HSE06 hybrid DFT run on WPtNi2 (I-4m2) finished: average volume per atom = 12.7 Å3/atom
PET-MAD-S 1.6 (machine-learned potential) run on RbIrS2 (R3m) finished: average volume per atom = 21.2 Å3/atom
r2SCAN+SOC run on Mg4Pt3AuGa2 (C2), +2% (001) biaxial strain finished: average volume per atom = 18.1 Å3/atom
r2SCAN+D3(BJ)-ATM run on Na3TaSe4 (I-42m) finished: average volume per atom = 31.4 Å3/atom
DFT (PBEsol) run on Mg6Se2TeS3 (P1) finished: average volume per atom = 25.3 Å3/atom
r2SCAN+rVV10 run on LaPdMnGe2 (I-4m2), +2% (110) biaxial strain finished: average volume per atom = 19.8 Å3/atom
DFT (PBEsol) run on ordered PdIn0.5Al0.5 (P4/mmm) finished: average volume per atom = 15.6 Å3/atom
HSE06 hybrid DFT run on Mo6AgNi (Pm-3) finished: average volume per atom = 14.9 Å3/atom
HISS+SOC run on Hg3In3As2PSe3 (Cm), +3% (010) biaxial strain finished: average volume per atom = 28.8 Å3/atom
r2SCAN+rVV10+SOC run on Li2TiI6 (R-3) finished: average volume per atom = 32.3 Å3/atom
DFT (PBEsol) run on LaTaO4 (I41/a), +2.4% (001) biaxial strain finished: average volume per atom = 14.2 Å3/atom; vs observed: unstrained LaTaO4 (Cmc21): volume = 13.70 Å³/atom (diffraction)
PET-OMAD-S (machine-learned potential) run on ordered In0.5Ga0.5N (R3m), +1% (0001) biaxial strain finished: average volume per atom = 13.6 Å3/atom
PET-OMat-S (machine-learned potential) run on Ti6Nb2VZn3 (Cmmm), +1.2% biaxial strain in the (001) plane finished: average volume per atom = 16.4 Å3/atom
PET-OMat-S (machine-learned potential) run on WFe4 (Fmmm) finished: average volume per atom = 12.4 Å3/atom
r2SCAN meta-GGA run on B3GaAlSb5 (R3m) finished: average volume per atom = 22.3 Å3/atom
r2SCAN+D3(BJ) run on NaAcTe2 (R-3m) finished: average volume per atom = 36.2 Å3/atom